First-principles data

Experiment gives In8IrCe2 (P4/mmm) a volume of 24.19 Å³/atom (298 K, diffraction). When In8IrCe2 (P4/mmm) is calculated with r2SCAN meta-GGA, the V/N is 24.5 Å³/atom.